Computed values

| crystal | space group | case | observed | functional | average volume per atom [Å³/atom] |
|---|---|---|---|---|---|
| rhombohedral Bi₂Se₃ | R3̄m | - | volume 28.38 Å³/atom (diffraction) | MACE-MPA-0+D3(BJ) (machine-learned potential) | 28 |
| Mo₄S₃Se₄Te | Pm | - | - | rev-vdW-DF2 | 20 |
| ZrS3 | P21/m | - | - | PET-OMat-S+D3(BJ) (machine-learned potential) | 20 |
| Li₂IrReO₆ | R3 | -2% biaxial strain parallel to (0001) | - | PBEsol | 10 |
| Cd2Zn2Se3Te | Pm | - | - | PBEsol | 26 |
| TiNiGe | Pnma | at 6 GPa | - | r²SCAN | 13 |
| cinnabar HgTe | - | -0.5% biaxial strain parallel to (0001) | unstrained HgTe (F-43m): volume 33.70 Å³/atom (diffraction) | PBE | 34 |
| BaHfN₂ | R3m | - | - | r²SCAN | 20 |